DFT results

GW (G₀W₀@PBE) run on Sn₂Rb₂O₃ (R-3m, no. 166) finished: calculated energy gap = 1.96 eV
PBE+D3(BJ) run on 4H-stannic sulfide, isolated sheet, 3L finished: calculated energy gap = 1.35 eV [experimental value: bulk SnS2 (4-layer polytype, P63mc): band gap = 2.22 eV (optical absorption)]
PBE0 run on silicon(IV) sulfide (P3₂21, no. 154) finished: calculated energy gap = 4.12 eV
r²SCAN+rVV10 run on Mg₄H₂O₅ (P-3m1, no. 164), isolated sheet, 2L finished: calculated energy gap = 3.29 eV
HSE06 run on AlGaInBP₄ (Cm, no. 8) finished: calculated energy gap = 1.24 eV
HSE06@PBE run on monoclinic HfO2 (P21/c), (001) surface, 5.2 Å film finished: calculated energy gap = 6.16 eV [experimental value: bulk HfO2 (monoclinic, P21/c): band gap = 5.7 eV]
PBEsol run on Pb₃SSe₂ (Immm, no. 71), (010) slab, 12.1 Å thick finished: calculated energy gap = 0.91 eV
GW (G₀W₀@PBEsol) run on AlScTl₂F₈ (I4/mmm, no. 139) finished: calculated energy gap = 6.87 eV
PBE0 run on rock-salt scandium(III) nitride, (001) slab, 15.8 Å thick finished: calculated energy gap = 1.65 eV [experimental value: bulk ScN (Fm-3m): band gap = 0.9 eV]
HSE06@PBE run on InAlO₃ (R3c, no. 161), (11-20) slab, 10.3 Å thick finished: calculated energy gap = 3.37 eV
r2SCAN run on ZnMgO₂ (P4/mmm, no. 123) finished: calculated energy gap = 2.34 eV [experimental value: Mg0.5Zn0.5O (alloy): band gap = 4.5 eV (film, metastable solid solution)]
r2SCAN run on TlAs (F-43m) finished: calculated energy gap = 0.00 eV
PBEsol run on ZnO (F-43m) finished: calculated energy gap = 0.58 eV [experimental value: band gap = 3.27 eV (zinc blende)]
PBE run on Sr2GaTaO6 (P4/mcc) finished: calculated energy gap = 3.26 eV
PBE run on ScLuY₂O₆ (R3, no. 146) (remark: doubtful) finished: calculated energy gap = 4.63 eV
PBEsol run on dimagnesium silicide (Fm-3m, no. 225), (111) slab, 18.3 Å thick finished: calculated energy gap = 0.31 eV [experimental value: bulk Mg2Si (antifluorite, Fm-3m): band gap = 0.77 eV (0 K)]